Simulation summary

Mg2SnGeO6 (R3), neutral Sn-on-Ge antisite, 40-atom cell by PBE0@PBE => theoretical widest gap near the Fermi level 5.341 eV, theoretical gap between filled and empty levels 5.341 eV
Mg3P2 (Ia-3), Ge substituting for P (site 2 of 2), 1 in 16 by PBE => theoretical widest gap near the Fermi level 0.852 eV, theoretical gap between filled and empty levels 0.087 eV [experimental value: undoped Mg3P2 (Ia-3): band gap = 1.6 eV (approximate value)]
Li2NbO6Ta (R3), Nb_Li^{0} center (site 2 of 2), periodic cell with 40 atoms by HSE06@PBE => theoretical widest gap near the Fermi level 3.553 eV, theoretical gap between filled and empty levels 1.460 eV
perovskite potassium magnesium trifluoride by HSE06@PBE => theoretical widest gap near the Fermi level 9.557 eV, theoretical gap between filled and empty levels 9.557 eV
NbO5Ta (Pm) by PBE => theoretical widest gap near the Fermi level 1.826 eV, theoretical gap between filled and empty levels 1.826 eV
Cr2Ge6Mo (C222) by r2SCAN => theoretical widest gap near the Fermi level 0.218 eV, theoretical gap between filled and empty levels 0.218 eV
Cd3HgSe5Zn (P1) by r2SCAN => theoretical widest gap near the Fermi level 0.713 eV, theoretical gap between filled and empty levels 0.713 eV
GaIn2P3 (P3m1) by HSE06 => theoretical widest gap near the Fermi level 1.475 eV, theoretical gap between filled and empty levels 1.475 eV
Sr2MgWO6 (I4/m) by HSE06 => theoretical widest gap near the Fermi level 4.488 eV, theoretical gap between filled and empty levels 4.488 eV [experimental value: optical gap = 3.6 eV (at room temperature, from the onset of optical absorption)]
Sn3GeO8 (P2/m), neutral Ge-on-Sn antisite (site 1 of 2), 24-atom cell by HSE06@PBE => theoretical widest gap near the Fermi level 2.344 eV, theoretical gap between filled and empty levels 2.344 eV
Al2BAs3 (P3m1) by HSE06 => theoretical widest gap near the Fermi level 1.072 eV, theoretical gap between filled and empty levels 1.072 eV
GeN8Si3Zn4 (P1) by r²SCAN0 => theoretical widest gap near the Fermi level 5.654 eV, theoretical gap between filled and empty levels 5.654 eV
wurtzite aluminum nitride (P63mc), V_Al^{0} center, periodic cell with 36 atoms by PBE => theoretical widest gap near the Fermi level 3.105 eV, theoretical gap between filled and empty levels 0.354 eV [experimental value: undoped AlN (P63mc): band gap = 6.02 eV (298 K, direct)]
ordered MoS0.25Se1.75 (Cm) by rVV10 => theoretical widest gap near the Fermi level 0.673 eV, theoretical gap between filled and empty levels 0.673 eV
AsLi2NbO6 (R3), W_Nb center, 1-in-4 replacement by PBE (remark: doubtful: the moment doesn't fit the electron count, so bands are partly filled on this k-mesh) => theoretical widest gap near the Fermi level 2.491 eV, theoretical gap between filled and empty levels 0.000 eV
Ba2O6PbTi (P4mm), V_Ti^{0} center, periodic cell with 40 atoms by HSE06 (remark: doubtful) => theoretical widest gap near the Fermi level 0.853 eV
Al2PAs (R3m), under -1% of biaxial strain in the (0001) plane ({111} on the underlying cubic axes) by HSE06 => theoretical widest gap near the Fermi level 1.952 eV, theoretical gap between filled and empty levels 1.952 eV
AlBN2 (R3m), neutral N vacancy (next to 1 Al and 3 B), 28-atom cell by PBEsol => theoretical widest gap near the Fermi level 0.969 eV, theoretical gap between filled and empty levels 0.000 eV
aluminium phosphate (I-4) by r²SCANh => theoretical widest gap near the Fermi level 7.324 eV, theoretical gap between filled and empty levels 7.324 eV [experimental value: AlPO4 (phase not stated): optical gap = 8.1 eV]
LiMgP (P-62m), Te_P center (next to 3 Li and 6 Mg), 11.1% Te substitution by PBE+D2 (remark: doubtful) => theoretical widest gap near the Fermi level 0.313 eV [experimental value: undoped LiMgP (F-43m): optical gap = 2.43 eV (taken as a direct gap, at an unstated temperature)]
GeN8Si2Sn3 (Pm) by HSE06@PBE => theoretical widest gap near the Fermi level 2.494 eV, theoretical gap between filled and empty levels 2.494 eV
ordered CuI0.25Br0.75 (P-43m) by LDA => theoretical widest gap near the Fermi level 0.517 eV, theoretical gap between filled and empty levels 0.517 eV
willemite-II silicon nitride, Se_N center, 1-in-16 replacement by PBE+D3(BJ) => theoretical widest gap near the Fermi level 2.032 eV, theoretical gap between filled and empty levels 0.000 eV [experimental value: undoped Si3N4 (c (cubic), Fd-3m): band gap = 4.8 eV]
baddeleyite-type NbNO (P21/c) by PBE => theoretical widest gap near the Fermi level 1.593 eV, theoretical gap between filled and empty levels 1.593 eV [experimental value: NbNO (P21/c): band gap = 2.1 eV (film)]